Calculated properties

When tetragonal Ni1 Pd2 Sn1 in #123 is calculated with DFT (LDA), the calculated electronic band gap is 0.0 eV. When SiGe3 in R-3m is calculated with hybrid DFT (HSE06), the calculated electronic band gap is 0.9 eV. When tetragonal GeS2 (germanium disulfide) in #140 is calculated with PET-OMat-S (machine-learned potential), the atomic volume is 20 Å³/atom. Experiment gives GeS2 (I-42d) a volume of 22.88 Å³/atom (diffraction). We ran hybrid DFT (HSE06) on In4GaNAs4 in I-4 and found that its effective mass of electrons is 0.03 m_e. We ran DFT (r2SCAN) on rhombohedral Cs3 F3 O3 W1 in #146 and found that its average electronic part of the relative permittivity is 2.595, its isotropically averaged refractive index n(λ → ∞) is 1.611 and its optical birefringence (extraordinary minus ordinary) is -0.056. We ran DFT (LDA) on TiNi2In in Fm-3m and found that its lowest ω_opt(Γ) (< 0 if imaginary) is 128.6 cm⁻¹. We ran DFT (PBEsol) on trigonal Cd4 Hg3 Mg1 Se8 in #156 and found that its formation energy is -0.5 eV per atom. When monoclinic Ge1 Mg4 S2 Te3 in #8 is calculated with DFT (r2SCAN), the calculated electronic band gap is 0.6 eV. We ran PBEsol+DMFT on YNiB2 in Amm2 and found that its maximum long-time d-shell magnetic moment in the paramagnetic phase is 0.069 μ_B, its instantaneous d-shell moment (maximum over sites) is 1.073 μ_B and its quasiparticle mass renormalisation is 1.096. When tetragonal Cr5 Ga2 Ti1 in #115 is calculated with DFT (PBEsol), the lowest ω_opt(Γ) (< 0 if imaginary) is 121.5 cm⁻¹. When orthorhombic Hf1 Si4 Ta6 Ti1 in #38 is calculated with mBEEF, the formation energy is -0.5 eV per atom. We ran DFT (PBEsol) on cubic Ca3 O4 Sr1 in #215 and found that its formation energy is -2.8 eV per atom.